Computed values

crystal, space group, case, theory, cell volume per atom [A^3/atom], lab value
gallium(III) antimonide, -, pressurized to 4 GPa, PBE+D3(BJ), 26.9, -
LiAsCl6, R-3, -, DFT-r2SCAN, 22.6, -
trilithium arsenide, P6_3/mmc, -, DFT-PBEsol, 15.7, volume 16.27 Å³/atom (diffraction)
PtCuAl, P3m1, -, DFT-r2SCAN, 14.0, -
VCd3, I4/mmm, -, DFT-r2SCAN, 19.9, -
delafossite CuRhO2, -, -0.8% equibiaxial strain in (0001), DFT-PBEsol, 11.6, unstrained CuRhO2 (R-3m): volume 11.71 Å³/atom (diffraction)
B2 TiRu, Pm-3m, -0.5% equibiaxial strain in (001), DFT-PBEsol, 14.0, unstrained TiRu (Pm-3m): volume 14.47 Å³/atom (diffraction)
GaAl2N2As, I-4m2, -, DFT-PBE, 14.6, -
2H-SiGe, -, +1.2% equibiaxial strain in (0001), Tersoff (force field), 21.7, -
hcp elemental lithium, P6_3/mmc, -, SevenNet-0 (machine-learned potential), 20.1, "volume 21.34 Å³/atom (78 K, diffraction)"
MgPbSe2, R-3m, -, PET-MAD-S 1.6 (machine-learned potential), 24.9, -
LaNi, Cmcm, -, DFT-r2SCAN, 22.7, -
zinc-blende GaAs, F-43m, +1.5% biaxial strain in the (111) plane, DFT-PBEsol, 23.5, unstrained GaAs (F-43m): volume 22.59 Å³/atom (diffraction)
Hf3TaB8, P6/mmm, -, DFT-PBEsol, 9.5, -
fluorite CdF2, Fm-3m, +1.6% biaxial strain in the (001) plane, DFT (LDA), 12.8, unstrained CdF2 (Fm-3m): volume 13.03 Å³/atom (diffraction)
iridium(IV) oxide, P4_2/mnm, +2.4% equibiaxial strain in (001), DFT-r2SCAN, 11.0, unstrained IrO2 (P42/mnm): volume 10.68 Å³/atom (diffraction)
chalcopyrite-type LiPN2, -, pressurized to 20 GPa, DFT-PBEsol, 8.3, LiPN2 (I-42d) at ambient pressure: volume 9.31 Å³/atom (diffraction)
Zr2CN, P4/mmm, -, PET-OMat-S (machine-learned potential), 12.6, -
Mg2Ni3P, R-3m, -, DFT-PBE, 13.0, -
Sr2SO, P4/mmm, -, DFT-PBE, 23.4, -
calcium dicarbide-I, -, pressurized to 10 GPa, DFT-PBEsol, 13.5, CaC2 (P-1) at ambient pressure: volume 16.32 Å³/atom (diffraction)
vacancy-ordered double perovskite rubidium hexabromopalladate(IV), -, -, DFT-r2SCAN, 31.9, volume 27.94 Å³/atom (diffraction)
AlRh, R-3m, -, DFT-PBEsol, 13.1, -
WC-type zirconium monotelluride, -, uniaxial strain ε = +2.4% along [0001], DFT-r2SCAN, 24.4, unstrained ZrTe (P-6m2): volume 23.68 Å³/atom (diffraction)
marcasite-type ruthenium diarsenide, -, pressurized to 6 GPa, DFT-PBEsol, 16.1, RuAs2 (Pnnm) at ambient pressure: volume 16.61 Å³/atom (diffraction)
hexagonal-diamond germanium, P6_3/mmc, -, DFT-PBE, 23.9, "Ge (Fd-3m): volume 22.64 Å³/atom (298 K, diffraction)"
CsCl-type YZn, -, -, MACE-MPA-0 (machine-learned potential), 22.9, volume 22.90 Å³/atom (diffraction)
TiWCuNi, F-43m, -, DFT-PBE, 13.9, -
TiTaCu2, P-6m2, -, DFT-PBEsol, 14.5, -
AlB2-type YB2, P6/mmm, at 12 GPa, DFT-PBE, 11.4, YB2 (P6/mmm) at ambient pressure: volume 12.12 Å³/atom (diffraction)
AgAl4, I4/m, -, MACE-MPA-0 (machine-learned potential), 16.8, -
Zn2STe, P-4m2, -, Stillinger-Weber (force field), 24.2, -